First-principles data

* I$_6$Na$_2$SbTl (R3, rhombohedral), neutral vacancy on the I sublattice (site 2 of 2), simulation box of 30 atoms: AM05 (remark: doubtful) calculated maximum gap around the Fermi energy 0.856 eV
* Pb2Cd5Te7 (P1), neutral Te vacancy (site 7 of 7), 28-atom cell: HSE06 calculated maximum gap around the Fermi energy 1.548 eV, calculated highest occupied to lowest unoccupied eigenvalue gap 1.548 eV
* HP2-S$_2$Si (P2$_1$/c, monoclinic), Te incorporated on the Si sublattice (site 2 of 3), 1 out of 12: HISS calculated maximum gap around the Fermi energy 2.465 eV, calculated highest occupied to lowest unoccupied eigenvalue gap 2.465 eV
* Cd$_6$SSe$_7$Zn$_2$ (P3m1, trigonal), neutral S self-interstitial, simulation box of 48 atoms: LDA calculated maximum gap around the Fermi energy 0.233 eV, calculated highest occupied to lowest unoccupied eigenvalue gap 0.233 eV
* MgSe$_2$Te$_6$Zn$_7$ (P1, triclinic): HSE06 calculated maximum gap around the Fermi energy 2.043 eV, calculated highest occupied to lowest unoccupied eigenvalue gap 2.043 eV
* CdZn2Se2Te (Cm), neutral Se vacancy (next to 1 Cd and 3 Zn), 36-atom cell: HSE06 calculated maximum gap around the Fermi energy 1.969 eV, calculated highest occupied to lowest unoccupied eigenvalue gap 1.969 eV
* O$_4$SnSr$_2$ (P4$_2$/ncm, tetragonal): TASK calculated maximum gap around the Fermi energy 4.597 eV, calculated highest occupied to lowest unoccupied eigenvalue gap 4.597 eV; vs experiment: O4SnSr2 (Cmce): optical gap 4.6 eV (roughly, at an unstated temperature, by optical absorption)
* O$_4$VZr (P2/c, monoclinic), neutral Zr-on-vanadium antisite defect, simulation box of 24 atoms: HSE06 (remark: doubtful) calculated maximum gap around the Fermi energy 2.554 eV
* MgCd2SSe2 (Immm), neutral Mg vacancy, 30-atom cell: HSE06 calculated maximum gap around the Fermi energy 1.298 eV, calculated highest occupied to lowest unoccupied eigenvalue gap 0.000 eV
* Al$_3$As$_4$In$_3$Sb$_2$ (Cm, monoclinic): HSE06 calculated maximum gap around the Fermi energy 0.633 eV, calculated highest occupied to lowest unoccupied eigenvalue gap 0.633 eV
* K2H2AlOF5 (Cmcm), Pb substituting for Al, 1 in 4: HSE06 calculated maximum gap around the Fermi energy 4.212 eV, calculated highest occupied to lowest unoccupied eigenvalue gap 1.560 eV, total magnetic moment per cell 1 μ_B, maximum site-projected spin moment 0.244 μ_B
* BaHBr2 (P2/m), neutral H vacancy, 32-atom cell: TASK calculated maximum gap around the Fermi energy 4.640 eV, calculated highest occupied to lowest unoccupied eigenvalue gap 4.640 eV
* CdSeTe$_5$Zn$_5$ (P3m1, trigonal): PBEsol calculated maximum gap around the Fermi energy 0.935 eV, calculated highest occupied to lowest unoccupied eigenvalue gap 0.935 eV
* wolframite InTaO4 (P2/c): evGW0@PBEsol calculated maximum gap around the Fermi energy 5.547 eV, calculated highest occupied to lowest unoccupied eigenvalue gap 5.547 eV
* F$_3$Na$_2$O$_4$SV (P-1, triclinic), neutral vacancy on the O sublattice (site 1 of 4), simulation box of 44 atoms: CAM-B3LYP (remark: doubtful) calculated maximum gap around the Fermi energy 6.804 eV
* Mg2V2O7 (C2/c), Au substituting for Mg, 1 in 8: DD-r2SCANH (remark: doubtful) calculated maximum gap around the Fermi energy 3.582 eV
* AsBiCd$_2$O$_6$ (Cmc2$_1$, orthorhombic), neutral Bi-on-Cd antisite defect, simulation box of 40 atoms: HSE06 calculated maximum gap around the Fermi energy 3.717 eV, calculated highest occupied to lowest unoccupied eigenvalue gap 0.000 eV
* Al$_7$GaN$_8$ (Amm2, orthorhombic), neutral vacancy on the N sublattice (site 1 of 6), simulation box of 48 atoms: r2SCAN calculated maximum gap around the Fermi energy 1.914 eV, calculated highest occupied to lowest unoccupied eigenvalue gap 1.041 eV
* monazite-type BiO$_4$P (P2$_1$/c, monoclinic), Ge incorporated on the P sublattice, 1 out of 4: HSE06 calculated maximum gap around the Fermi energy 4.376 eV, calculated highest occupied to lowest unoccupied eigenvalue gap 0.253 eV, total magnetic moment per cell 1 μ_B, maximum site-projected spin moment 0.277 μ_B; vs experiment: undoped BiO4P (P21/c): band gap 3.87 eV (powder, diffuse reflectance)
* zircon LuO$_4$V, Br incorporated on the O sublattice, 1 out of 24: N12 (remark: doubtful) calculated maximum gap around the Fermi energy 2.311 eV; vs experiment: undoped LuO4V (I41/amd): band gap 3.87 eV (luminescence excitation spectra)
* Cl$_3$KMn (P-1, triclinic), Fe incorporated on the Mn sublattice, 1 out of 6: HSE06 (remark: doubtful) calculated maximum gap around the Fermi energy 3.985 eV
* GeO$_3$Zn (Pnma, orthorhombic), Pb incorporated on the Ge sublattice, 1 out of 8: DD-r2SCANH calculated maximum gap around the Fermi energy 4.252 eV, calculated highest occupied to lowest unoccupied eigenvalue gap 4.252 eV
* arsenopyrite-type P$_2$Rh (P2$_1$/c, monoclinic): HSE06 calculated maximum gap around the Fermi energy 0.924 eV, calculated highest occupied to lowest unoccupied eigenvalue gap 0.924 eV; vs experiment: optical gap 1.0 eV (300 K, direct, approximate)
* BiO$_4$Ta (Pnc2, orthorhombic), Sn incorporated on the Bi sublattice, 1 out of 4: HSE06 calculated maximum gap around the Fermi energy 1.665 eV, calculated highest occupied to lowest unoccupied eigenvalue gap 1.057 eV, total magnetic moment per cell 1 μ_B, maximum site-projected spin moment 0.217 μ_B; vs experiment: undoped BiO4Ta (P-1): band gap 3.06 eV (powder, UV-vis diffuse reflectance)
* w-BN (P6$_3$mc, hexagonal), Fe incorporated on the B sublattice, 1 out of 36: DD-RSH-CAM calculated maximum gap around the Fermi energy 5.480 eV, calculated highest occupied to lowest unoccupied eigenvalue gap 5.480 eV, total magnetic moment per cell 5 μ_B, maximum site-projected spin moment 3.960 μ_B; vs experiment: undoped BN (P63/mmc): optical gap 5.96 eV (deep-UV photoluminescence)
* As$_5$La (P2$_1$/m, monoclinic): N12-SX calculated maximum gap around the Fermi energy 0.226 eV, calculated highest occupied to lowest unoccupied eigenvalue gap 0.226 eV
* AsSe$_2$ (C2/m, monoclinic), Sb incorporated on the Se sublattice (site 3 of 4), 1 out of 24: r2SCAN+D3(BJ)-ATM calculated maximum gap around the Fermi energy 0.540 eV, calculated highest occupied to lowest unoccupied eigenvalue gap 0.000 eV
* BiF$_6$Rh (R-3, rhombohedral), Sb incorporated on the Bi sublattice, 1 out of 4: HSE06 calculated maximum gap around the Fermi energy 3.428 eV, calculated highest occupied to lowest unoccupied eigenvalue gap 3.428 eV
* Ba$_3$Cl$_2$In$_2$O$_5$ (I4/mmm, tetragonal), S incorporated on the Cl sublattice, 1 out of 4: r2SCAN (remark: doubtful: the moment doesn't fit the electron count, so bands are partly filled on this k-mesh) calculated maximum gap around the Fermi energy 2.312 eV, calculated highest occupied to lowest unoccupied eigenvalue gap 0.000 eV
* Mg$_4$O$_8$SiSn (C2/m, monoclinic), neutral Si-on-Mg antisite defect (4-fold site), simulation box of 28 atoms: HSE06 calculated maximum gap around the Fermi energy 2.314 eV, calculated highest occupied to lowest unoccupied eigenvalue gap 1.765 eV
* Cl$_6$Cs$_2$Pb (P-3, trigonal), neutral O in an interstitial position, simulation box of 27 atoms: HSE06 calculated maximum gap around the Fermi energy 2.886 eV, calculated highest occupied to lowest unoccupied eigenvalue gap 2.246 eV
* stibnite S$_3$Sb$_2$ (Pnma, orthorhombic), Se incorporated on the Sb sublattice (5-fold site), 1 out of 16: HSE06 calculated maximum gap around the Fermi energy 0.600 eV, calculated highest occupied to lowest unoccupied eigenvalue gap 0.000 eV; vs experiment: undoped S3Sb2 (Pnma): band gap 1.62 eV